{"compound": "tetragonal TiMoCu", "space_group": "No. 129", "system": "+0.75% (100) biaxial strain", "method": "hybrid DFT (HSE06)", "calculated VBM–CBM gap [eV]": 0.00}
{"compound": "tetragonal LuAu4", "space_group": "No. 139", "method": "hybrid DFT (HSE06)", "calculated VBM–CBM gap [eV]": 0.00}
{"compound": "tetragonal Cs2GeCl2I2", "space_group": "No. 139", "system": "with the lattice vectors of Cs2SnCl2I2", "method": "hybrid DFT (HSE06)", "calculated VBM–CBM gap [eV]": 2.42}
{"compound": "orthorhombic Sn3Ge5", "space_group": "No. 25", "method": "DFT-LDA", "calculated VBM–CBM gap [eV]": 0.00}
{"compound": "hexagonal Al5C3N", "space_group": "No. 186", "system": "uniaxial [11-20] strain of -0.5%", "experimental value": "unstrained Al5C3N (alloy, P63/mmc): band gap = 2.2 eV", "method": "rev-vdW-DF2", "calculated VBM–CBM gap [eV]": 0.90}
{"compound": "Ca3Cu2Zn2P4", "space_group": "P-3m1", "system": "-1.5% uniaxial strain along [0001]", "method": "hybrid DFT (HSE06)", "calculated VBM–CBM gap [eV]": 0.87}
{"compound": "tetragonal dilithium oxide", "space_group": "No. 136", "system": "-1.2% (110) biaxial strain", "experimental value": "unstrained Li2O (Fm-3m): band gap = 8.0 eV", "method": "PBEsol+D3(BJ)", "calculated VBM–CBM gap [eV]": 3.42}
{"compound": "tetragonal InAg6Al", "space_group": "No. 123", "method": "hybrid DFT (HSE06)", "calculated VBM–CBM gap [eV]": 0.00}
{"compound": "orthorhombic indium monophosphide", "space_group": "No. 36", "experimental value": "InP (sphalerite, F-43m): band gap = 1.3 eV", "method": "hybrid DFT (HSE06)", "calculated VBM–CBM gap [eV]": 1.44}
{"compound": "hexagonal ZrNbN2", "space_group": "No. 174", "method": "SCAN+rVV10", "calculated VBM–CBM gap [eV]": 0.00}
{"compound": "cubic NbRu2In", "space_group": "No. 225", "system": "with the lattice vectors of HfRu2In", "method": "HISS", "remark": "doubtful", "calculated VBM–CBM gap [eV]": 0.71}
{"compound": "tetragonal CoPdCu2N", "space_group": "No. 123", "system": "-3% (001) biaxial strain", "method": "DFT (r2SCAN)", "calculated VBM–CBM gap [eV]": 0.00}
{"compound": "Si3C", "space_group": "Imm2", "system": "-3% biaxial strain in the (001) plane", "method": "hybrid DFT (HSE06)", "calculated VBM–CBM gap [eV]": 0.00}
{"compound": "monoclinic Ba4PC", "space_group": "No. 10", "method": "optB86b-vdW", "calculated VBM–CBM gap [eV]": 0.00}
{"compound": "monoclinic Cs4Pt2S2TeSe", "space_group": "No. 8", "system": "under an applied pressure of 2 GPa", "method": "WC", "calculated VBM–CBM gap [eV]": 0.94}
{"compound": "Zr2InAl", "space_group": "P4/mmm", "method": "DFT (r2SCAN)", "calculated VBM–CBM gap [eV]": 0.00}